Simulation summary

GGA-PBE gives a neutral vacancy on the vanadium sublattice in C$_2$TaV [P4/mmm] (32-atom simulation cell) a mean outward shift of the defect site's first shell of neighbours of 0.043 Å and a largest shift of a host atom of 0.128 Å.
GGA-PBE predicts that Al$_3$As$_4$Ga$_3$Sb$_2$ [Cm] has a hole mass (harmonic mean over directions) of 0.106 m_e, a shear modulus (Hill average) of 35.78 GPa, a Young's modulus (Hill average) of 88.88 GPa, a highest zone-centre vibration of the computed cell of 335.6 cm⁻¹, an energy of mixing from Al3As2Sb and Ga3As2Sb in the Imm2 structure of 3.449 meV/atom and a Poisson's ratio (Hill average) of 0.242.
HSE06@PBE predicts that an ultrathin sheet of ordered GaTe$_{0.5}$Se$_{0.5}$ [P3m1] (1L nanosheet) has a theoretical smallest direct gap of 1.899 eV. In experiments on GaTe0.5Se0.5 (alloy, monoclinic, C2/m), the band gap is 1.8 eV (nanostructure, photoluminescence).
GGA-PBE predicts that Cl substituting for O in MgZn3O4 [I222] (under -1.5% of biaxial strain in the (100) plane, 1 in 16) has a theoretical widest gap near the Fermi level of 1.202 eV and a theoretical gap between filled and empty levels of 0.000 eV. In experiments on Mg0.25Zn0.75O (alloy, wurtzite, P63mc), the band gap is 3.8 eV (film, 300 K, optical absorption).